Calculated properties

GGA-PBE predicts that Y2Pt2AsSb (space group R3m) has a V/N of 23.2 Å^3/atom. SevenNet-l3i5 (machine-learned potential) gives Y2Sc5GaN8 (space group P4/mmm) (-2% equibiaxial strain in (001)) a V/N of 11.9 Å^3/atom. Experiment gives unstrained SiO2 (P3121) a volume of 12.58 Å³/atom (diffraction). BKS (force field) gives SiO2 (silicon(IV) oxide) (space group I41/amd) (uniaxially strained by -2.4% along [100]) a V/N of 8.1 Å^3/atom. When CoFe (Pm-3m) is measured, the volume is 11.66 Å³/atom (diffraction). MEAM (force field) predicts that CoFe (space group Imma) (relaxed from C2/m) has a V/N of 11.6 Å^3/atom. GGA-PBEsol predicts that Na2Zn2CSe (space group P4mm) (uniaxially strained by +3% along [110]) has a V/N of 17.8 Å^3/atom. MACE-MPA-0 (machine-learned potential) predicts that Fe3Ni3O8 (space group Imm2) (uniaxially strained by +0.8% along [001]) has a V/N of 11.0 Å^3/atom. When WO2 (P21/c) is measured, the volume is 11.09 Å³/atom (diffraction). r²SCAN predicts that WO2 (tungsten(IV) oxide) (space group Pa-3) has a V/N of 10.2 Å^3/atom. As measured, BaVS3 (P63/mmc) has a volume of 22.06 Å³/atom (diffraction). MACE-MPA-0 (machine-learned potential) gives hexagonal barium vanadium trisulfide a V/N of 21.9 Å^3/atom. SevenNet-0 (machine-learned potential) predicts that ScGaAl4N6 (space group P3m1) has a V/N of 11.4 Å^3/atom. When unstrained TiFeO3 (R-3) is measured, the volume is 10.53 Å³/atom (diffraction). LDA gives ilmenite TiFeO3 (space group R-3) (-1.2% equibiaxial strain in (0001)) a V/N of 9.7 Å^3/atom. r²SCAN gives TaNbC (space group P3m1) (50% unlike-species pairs, P3m1 ordering) a V/N of 14.0 Å^3/atom. Experiment gives BP (F-43m) a volume of 11.77 Å³/atom (diffraction). optB88-vdW gives BP (boron monophosphide) (space group Fmm2) a V/N of 17.0 Å^3/atom. SevenNet-0 (machine-learned potential) predicts that ordered NiGe0.5Si0.5 (space group P21/m) (uniaxially strained by +1% along [010]) has a V/N of 12.9 Å^3/atom. PW91 predicts that ordered Cd0.2Hg0.8S (space group I-4m2) has a V/N of 26.9 Å^3/atom. Experimentally, Ta (Im-3m) at ambient pressure has a volume of 18.01 Å³/atom (diffraction). GGA-PBE gives Ta (elemental tantalum) (space group Im-3m) (at a pressure of 12 GPa) a V/N of 17.2 Å^3/atom. r²SCAN predicts that VMo2NbO8 (space group Pmmm) (remark: doubtful) has a V/N of 10.9 Å^3/atom.